Task: estimate the PBE result for CaN2 (I4/mmm).
Answer: average DOS within approximately ±0.4 eV of the Fermi level 0.477 states/eV per atom

Task: estimate the PBE result for N$_{3}$TiVZr (P3m1).
Answer: average DOS within approximately ±0.4 eV of the Fermi level 0.521 states/eV per atom

Task: estimate the PBE result for Ni.
Answer: average DOS within approximately ±0.4 eV of the Fermi level 1.548 states/eV per atom, spin polarization around the Fermi energy -68.82 %, maximum local spin moment 0.649 μ_B, ħω_p (directional average) 6.991 eV and direction-averaged resistivity scaling figure of merit (ρ$_{0λ}$) 4.164 10⁻¹⁶ Ω m²
Experimentally, Ni (Fm-3m) has an ordered moment of 0.6 μB (for Ni, reduced to saturation at 0 K) and a plasma energy of 4.9 eV. Experimentally, Ni (Fm-3m) has a product of resistivity and mean free path of 18.3 10⁻¹⁶ Ω m² (film, 295 K, by Fuchs' model, Fuchs-Sondheimer fit of resistivity against thickness).

Task: estimate the PBEsol result for NbO$_{8}$Ti$_{3}$ (Pmm2).
Answer: average DOS within approximately ±0.4 eV of the Fermi level 0.486 states/eV per atom

Task: estimate the rev-vdW-DF2 result for a bromine-on-tellurium substitution ($\mathrm{Br_{Te}}$) (site 7 of 8) in ordered Mo$_{0.25}$W$_{0.75}$Te$_{2}$ (Pm) (6.25% Br-doped).
Answer: average DOS within approximately ±0.4 eV of the Fermi level 0.287 states/eV per atom

Task: estimate the PBEsol result for Ni2AsSb (P-6m2).
Answer: average DOS within approximately ±0.4 eV of the Fermi level 0.543 states/eV per atom

Task: estimate the PBEsol result for In substituting for Si (next to 4 Si) in SnSi3 (P-6m2) (1 in 24) (remark: doubtful: the k-mesh, or the interpolation on it, may be too coarse).
Answer: average DOS within approximately ±0.4 eV of the Fermi level 0.109 states/eV per atom

Task: estimate the PBE result for a titanium-on-tungsten substitution ($\mathrm{Ti_{W}}$) (site 1 of 3) in GeSi$_{7}$TaW$_{3}$ (Cm) (11.1% Ti-doped).
Answer: average DOS within approximately ±0.4 eV of the Fermi level 0.244 states/eV per atom

Q: What does PBE give for a sheet of WTe2?
A: The average DOS within approximately ±0.4 eV of the Fermi level is 0.216 states/eV per atom.

Q: What does WC give for a tantalum-on-titanium substitution ($\mathrm{Ta_{Ti}}$) in HfSi$_{8}$Ti$_{2}$Zr (Cm) (25% Ta-doped)?
A: The average DOS within approximately ±0.4 eV of the Fermi level is 0.338 states/eV per atom.

Q: What does WC give for neutral tin on the bismuth site ($\mathrm{Sn_{Bi}}$) (next to 1 Sn and 3 Zn) in Bi$_{2}$SnZn (R3m) (cell size N$_{atoms}$ = 28)?
A: The average DOS within approximately ±0.4 eV of the Fermi level is 0.254 states/eV per atom.

Q: What does rSCAN give for a carbon-on-nitrogen substitution ($\mathrm{C_{N}}$) in AlHf$_{3}$N (Cmcm) (site fraction 1/6)?
A: The average DOS within approximately ±0.4 eV of the Fermi level is 0.460 states/eV per atom.

Q: What does PBE+D3(BJ) give for a bromine-on-tellurium substitution ($\mathrm{Br_{Te}}$) (next to 1 Pt and 2 Ti) in PtSe$_{2}$Te$_{2}$Ti (Pm) (site fraction 1/8)?
A: The average DOS within approximately ±0.4 eV of the Fermi level is 0.284 states/eV per atom.

Q: What does LDA give for Ag$_{3}$Au$_{3}$Sn$_{2}$ (P$\bar{6}$m2) (remark: doubtful)?
A: The average DOS within approximately ±0.4 eV of the Fermi level is 0.279 states/eV per atom.

Q: What does WC give for CuLi (P4/mmm)?
A: The average DOS within approximately ±0.4 eV of the Fermi level is 0.322 states/eV per atom, the ħω_p (directional average) is 7.740 eV, the free-carrier plasma energy in the ab plane is 8.033 eV, the bare c-axis plasma frequency ω$_{p}$,c is 7.117 eV, the direction-averaged resistivity scaling figure of merit (ρ$_{0λ}$) is 8.182 10⁻¹⁶ Ω m² and the ρλ figure of merit for basal-plane transport is 7.897 10⁻¹⁶ Ω m².

Task: estimate the PBE result for neutral hafnium on the titanium site ($\mathrm{Hf_{Ti}}$) in ordered Hf$_{0.5}$Ti$_{0.5}$C (R$\bar{3}$m) (cell size N$_{atoms}$ = 28).
Answer: average DOS within approximately ±0.4 eV of the Fermi level 0.158 states/eV per atom

Q: What does PBE give for a gallium-on-rhenium substitution ($\mathrm{Ga_{Re}}$) in HgO$_{3}$Re (Pm$\bar{3}$m) (site fraction 1/8)?
A: The average DOS within approximately ±0.4 eV of the Fermi level is 0.508 states/eV per atom.

Task: estimate the PBE result for a neutral interstitial oxygen atom ($\mathrm{O_{i}}$) in CN$_{4}$Nb$_{5}$ (I4/m) (cell size N$_{atoms}$ = 30).
Answer: average DOS within approximately ±0.4 eV of the Fermi level 0.380 states/eV per atom

Task: estimate the r2SCAN result for a neutral silicon-site vacancy ($\mathrm{V_{Si}}$) (site 1 of 7) in ordered Sn$_{0.2}$Ge$_{0.1}$Si$_{0.7}$ (Cm) (cell size N$_{atoms}$ = 30) (remark: doubtful: a label or description may not fit the structure that was computed).
Answer: average DOS within approximately ±0.4 eV of the Fermi level 0.181 states/eV per atom

Q: What does PW91 give for a lanthanum-on-strontium substitution ($\mathrm{La_{Sr}}$) in Al$_{2}$Ga$_{2}$Sr (C2/m) (25% La-doped)?
A: The average DOS within approximately ±0.4 eV of the Fermi level is 0.302 states/eV per atom.

Task: estimate the PBEsol result for a silver-on-indium substitution ($\mathrm{Ag_{In}}$) in B2 InPd (site fraction 1/16).
Answer: average DOS within approximately ±0.4 eV of the Fermi level 0.337 states/eV per atom

Q: What does r2SCAN give for shandite-type Ni$_{3}$S$_{2}$Tl$_{2}$?
A: The average DOS within approximately ±0.4 eV of the Fermi level is 0.535 states/eV per atom.

Q: What does PBE give for Co$_{3}$Ge$_{2}$SiTi$_{3}$ (P$\bar{6}$2m)?
A: The average DOS within approximately ±0.4 eV of the Fermi level is 0.779 states/eV per atom, the spin polarization around the Fermi energy is 3.65 % and the maximum local spin moment is 0.149 μ_B.

Q: What does rev-vdW-DF2 give for a neutral S-on-Se antisite in PdSeS (Pca21) (24-atom cell) (remark: doubtful)?
A: The average DOS within approximately ±0.4 eV of the Fermi level is 0.199 states/eV per atom.

Task: estimate the PBE+D3(BJ) result for MoS$_{4}$Ta (P$\bar{6}$m2) (remark: doubtful).
Answer: average DOS within approximately ±0.4 eV of the Fermi level 0.332 states/eV per atom

Task: estimate the PBEsol result for a neutral interstitial nitrogen atom ($\mathrm{N_{i}}$) in ordered Ba$_{0.75}$Sr$_{0.25}$ (P6$_{3}$/mmc) (cell size N$_{atoms}$ = 24).
Answer: average DOS within approximately ±0.4 eV of the Fermi level 1.581 states/eV per atom

Task: estimate the r2SCAN+D3(BJ) result for WVS4 (P-6m2).
Answer: average DOS within approximately ±0.4 eV of the Fermi level 0.174 states/eV per atom, spin polarization around the Fermi energy -56.91 % and maximum local spin moment 0.991 μ_B

Task: estimate the vdW-DF result for La$_{2}$MnSb$_{4}$ (P$\bar{4}$m2).
Answer: average DOS within approximately ±0.4 eV of the Fermi level 0.422 states/eV per atom and maximum local spin moment 3.791 μ_B

Task: estimate the PBEsol result for KO$_{6}$Sn$_{2}$Ti (Amm2).
Answer: average DOS within approximately ±0.4 eV of the Fermi level 0.178 states/eV per atom

Task: estimate the PBE result for an antimony-on-silicon substitution ($\mathrm{Sb_{Si}}$) in Si$_{2}$Ta (P3$_{1}$12) (site fraction 1/18).
Answer: average DOS within approximately ±0.4 eV of the Fermi level 0.304 states/eV per atom

Task: estimate the PBE result for HfN$_{4}$Ti$_{2}$Zr (P2/m).
Answer: average DOS within approximately ±0.4 eV of the Fermi level 0.403 states/eV per atom

Q: What does PBEsol give for Ti4C3 (C2/m) (under +3% of biaxial strain in the (10-10) plane)?
A: The average DOS within approximately ±0.4 eV of the Fermi level is 0.623 states/eV per atom.